HSE06 with spin-orbit coupling where it matters, at 300 K gives double perovskite BiKCs₂F₆ a density-of-states mass of the holes in HSE06 of 6.93 mₑ. When KCdSb (P4/nmm) is measured, the thermal conductivity is 0.82 W/(m K) (polycrystal, 300 K, less the electrons' part). Boltzmann equation in PET-MAD, on a structure that the potential relaxed and DFT didn't predicts that KCdSb in Pbca (temperature: 300) has a mean lattice thermal conductivity at 300 K by the Boltzmann equation in a learned potential of 0.80 W/(m K), a lattice thermal conductivity in its best direction at 300 K by the Boltzmann equation in a learned potential of 0.88 W/(m K), a lattice thermal conductivity in its worst direction at 300 K by the Boltzmann equation in a learned potential of 0.69 W/(m K), a ratio of the best direction's lattice thermal conductivity to the worst's at 300 K by the Boltzmann equation in a learned potential of 1.26, a mean lattice thermal conductivity with one isotope of each element at 300 K by the Boltzmann equation in a learned potential of 0.80 W/(m K) and a mean width of the phonons, as a share of their frequency, at 300 K by the Boltzmann equation in a learned potential of 3.60 %. r2SCAN predicts that Mn4Co3Ni in Im-3m has a largest atomic moment of 3.23 μB, a magnetisation of 2.13 T, a size of the spin polarisation at Fermi level of 84 % and a lead of parallel spins over the best other order of 83 meV per magnetic atom. r2SCAN predicts that MgSi10N14 in P21/m has a formation energy of -1.22 eV per atom. r2SCAN predicts that Co₃Mn in Cmcm has a density of 8.34 g/cm³, an energy above competing phases of 13 meV/atom, a cohesive energy of 4.46 eV/atom and a states at Fermi level of 0.61 per eV per atom. r2SCAN gives Zr₂Mg₇Y in P-6m2 a computed band gap of 0.00 eV. r2SCAN+rVV10 gives Ca₂RuC₁₈H₁₈Br₆ in P-3 a volume of 11.8 Å³ per atom. r2SCAN predicts that PdLi₄ in C2/m has a computed band gap of 0.00 eV. r2SCAN gives MgRhB in Pnma a bulk modulus of 154 GPa. r2SCAN+rVV10 gives Mg3IrPt2Bi3 in P3m1 a formation energy of -0.44 eV per atom. r2SCAN's bands fitted to HSE06's (with spin-orbit coupling) predicts that chalcopyrite GaCuTe₂ has a band gap of the bands used, in HSE06 with spin-orbit coupling of 1.18 eV. r2SCAN gives CaHfO3 in Cmcm a volume of 12.4 Å³ per atom.